Simulation summary

1. Fe₂SrSb₂ (P3̄m1), with the lattice vectors of SrMn₂Sb₂: MS-B86bl (remark: doubtful: it relaxed to a cell whose proportions differ from the given one's by over 8%) net magnetic moment μ 1.27 Bohr magnetons per atom
2. rock-salt ScSe: MS-PBEl atomic volume 20.7 A^3/atom; vs observed: volume 20.09 Å³/atom (diffraction)
3. Zn₆SSeTe₄ (P3m1): Stillinger-Weber (force field) bulk modulus 75 GPa
4. Si₃H₁₂GaN (R3m): r2SCAN+D3(BJ) E_f -0.07 eV/atom
5. CuZnPb₄O₆ (C2/m): DFT-PBEsol E_f -0.91 eV/atom
6. Zr₂SSe₃ (C2/m): DFT-HSE06 calculated lowest direct bandgap 1.109 eV
7. NiPd₂Ta (P4/mmm), (001)-plane biaxial strain: -1.2%: EAM (force field) (remark: doubtful: it relaxed to a cell whose proportions differ from the given one's by over 8%) atomic volume 14.5 A^3/atom
8. SnGeSeTe (R3m), (0001)-plane biaxial strain: +1.5%: HISS calculated band gap 0.84 eV